DFT results

compound  symmetry  case  theory  remark  result  observed
rock-salt ScN  Fm-3m  (110) surface, 12.7 Å film  DFT-LDA  doubtful: the gap is so narrow that the bands may be crossed or inverted  computed E_g^dir 0.569 eV  bulk ScN (rock-salt, Fm-3m): smallest direct gap 2.1 eV
WMoS4  R3m  neutral F interstitial, 24-atom cell  rev-vdW-DF2  -  computed largest gap near E_F 0.754 eV; computed energy gap between occupied and unoccupied states 0.000 eV  Mo0.5W0.5S2 (R3m): optical gap 1.87 eV (nanostructure, 1 layer, 295 K, reflectance contrast)
Sc3Al2N5  Immm  -  DFT (PBEsol)  -  E_form -1.73 eV per atom  -
NaGaGe2O6  #15  -  MACE-MPA-0 (machine-learned potential)  -  E_form -1.92 eV per atom  -
Pd2In3  P-3m1  (10-10) surface, 12.0 Å film  DFT-LDA  -  mean density of states in a window of roughly ±0.2 eV centred on E_F 0.393 states/eV per atom  -
Ag2LiZn  #123  -  PBE+D3(BJ)  doubtful: it includes the strain energy of another functional's geometry  energy relative to the composition-weighted average of AgZn and AgLi in their Pm-3m forms -40.17 meV atom⁻¹  -
SnCuPF  #123  -  AM05  -  C33 302.6 GPa; C44 20.93 GPa; Poisson's ratio (Voigt–Reuss–Hill average) 0.285  -
rhombohedral germanium(II) selenide  #160  -  DFT (PBEsol)  -  lattice constant a 3.917 Å; cell parameter along the c axis 9.846 Å  c = 10.01 Å (powder XRD)